CInZr$_{2}$ MAX phase by DFT (LDA) => volume 17.6 Å³/atom
cobaltous chloride [C2/m] by rev-vdW-DF2 (remark: not the ground state) => density 3.609 g/cm³, mean distance to the nearest neighbour 2.407 Å, lattice constant a 6.130 Å, lattice constant b 3.478 Å, lattice constant c 5.605 Å, β of the conventional cell 90.22 °; vs experiment: CoCl2 (hexagonal, R-3m): density 3.356 g/cm³ (298 K)
hexagonal-diamond germanium, under +1.5% shear between [1$\bar{1}$00] and [0001] by DFT-PBE => energy relative to the unstrained cell 0.606 meV/atom, shear stress 0.529 GPa
CaCd$_{2}$Cl$_{8}$Mg [P2/m], under +3.38% shear between [010] and [100] by optB88-vdW => energy relative to the unstrained cell 1.488 meV/atom, shear stress 0.570 GPa
InBN2 [P-62m] by rev-vdW-DF2 => energy of formation -0.14 eV/atom
La2TiBiO6 [R3] by SevenNet-0 (machine-learned potential) => lowest optical phonon at the zone centre (negative if imaginary) 61.00 cm⁻¹
Mn4N [Pm-3m], +2.4% biaxial strain in the (111) plane by DFT-PBE (remark: doubtful: it includes the strain energy of another functional's geometry) => energy relative to the unstrained cell -7.320 meV/atom
GaIn$_{3}$Se$_{2}$Te$_{2}$ [F222] by PET-OMat-S (machine-learned potential) => volume 30.5 Å³/atom
Pb2HfSnO6 [Pmm2] by DFT-PBE => energy of formation -1.99 eV/atom
SnGeSi2O8 [Imm2] by SevenNet-l3i5 (machine-learned potential) => volume 9.5 Å³/atom
Ho3Co2Ga6 [Pmmn] by DFT-PBE => energy of formation -0.46 eV/atom
zinc-blende cadmium(II) telluride [F$\bar{4}$3m], uniaxial strain ∥ [111]: +0.5% by DFT-PBE => volume 36.3 Å³/atom; vs experiment: unstrained CdTe (F-43m): volume 34.01 Å³/atom (diffraction)
As$_{2}$AuCoS$_{2}$ [P2$_{1}$], (010) biaxial strain, ε = +3% by PET-OMat-S (machine-learned potential) => volume 17.9 Å³/atom
CuGaSi [P4/nmm], (001)-plane biaxial strain: -4.5%, cell clamped out of plane by PET-MAD-S 1.6 (machine-learned potential) => energy relative to the unstrained cell 46.78 meV/atom, mean in-plane stress, positive in tension -11.97 GPa
CaMn$_{2}$Sb$_{2}$ [P$\bar{3}$m1], at 4 GPa by HSEsol => net moment 0.00 μB/atom
Al$_{3}$N$_{4}$Sc [Pm] by DFT-r2SCAN => density 3.333 g/cm³, mean distance to the nearest neighbour 1.902 Å, lattice constant a 5.045 Å, lattice constant b 3.202 Å, lattice constant c 5.611 Å, β of the conventional cell 90.34 °